Calculated properties

r2SCAN gives Ru4NiAu (P4/mmm) a volume of 14 Å³ per atom.
MACE-MPA-0 (machine-learned potential) predicts that Si₅C₃ (Amm2, #38) (under 4 GPa) has a volume of 12 Å³ per atom.
r2SCAN predicts that BaCo₂Sb₂ (Fmmm, #69) has a volume of 23 Å³ per atom.
PBEsol gives AgIn2AlF6 (Fm-3m) a volume of 15 Å³ per atom.
rVV10 predicts that Y₄Se₃SCl₄ (Fmm2, #42) has a volume of 28 Å³ per atom.
r2SCAN+D3(BJ) gives NbSnS4 (C2/m) a volume of 22 Å³ per atom.
r2SCAN predicts that Na2GeBr4 (Cmmm) has a volume of 29 Å³ per atom.
LDA predicts that Mg₂Zn₂S₃Se (P3m1, #156) has a volume of 21 Å³ per atom.
PBEsol gives CdGaPSe (R3m) a volume of 24 Å³ per atom.
PBEsol gives Mg₂Pd₂Al (Immm, #71) a volume of 17 Å³ per atom.
LDA gives BiF₃ (Cmcm, #63) a volume of 13 Å³ per atom. In the lab, BiF3 (Fm-3m) shows a volume of 12.09 Å³/atom (295 K, diffraction).
MACE-MPA-0 (machine-learned potential) predicts that NiSnF₆ (R3̄, #148) has a volume of 14 Å³ per atom. As measured, it has a volume of 13.18 Å³/atom (diffraction).
Stillinger-Weber (force field) gives Hg₂SSe (P6₃mc, #186) a volume of 27 Å³ per atom.
LDA predicts that TaRu₂In (Fm3̄m, #225) has a volume of 15 Å³ per atom.
r2SCAN+D3(BJ) gives ZrTi₂Se₆ (P3̄m1, #164) (-3.6% uniaxial deformation along [11̄00]) a volume of 23 Å³ per atom.
PBEsol predicts that Ag₂CdSnS₂Se₂ (Fmm2, #42) has a volume of 25 Å³ per atom.
GFN1-xTB (tight binding) predicts that SnSi5 (I-4m2) has a volume of 23 Å³ per atom.
HSE06 predicts that Rb₃K₃TeS₂Se₃ (R3, #146) (-1.5% uniaxial deformation along [11̄00]) has a volume of 38 Å³ per atom.
PET-MAD-S 1.6 (machine-learned potential) gives Cd₆S₃Se₂Te (C2/m, #12) a volume of 22 Å³ per atom.
OFR2 predicts that ZrPd2Au (I4/mmm) (at 10 GPa) has a volume of 16 Å³ per atom.
PET-OMat-S (machine-learned potential) predicts that Rb₄KH₅ (R3̄m, #166) (-2% biaxial strain parallel to (0001)) has a volume of 26 Å³ per atom.
r2SCAN+D3(BJ)-ATM predicts that BaBi₂O₄ (C2/m, #12) (under 1.5 GPa) has a volume of 18 Å³ per atom.
LDA gives SnGeSi₄ (P3m1, #156) (-0.8% uniaxial deformation along [0001]) a volume of 22 Å³ per atom.
rVV10 gives AlInO₂Cl₂ (Pmm2, #25) a volume of 17 Å³ per atom.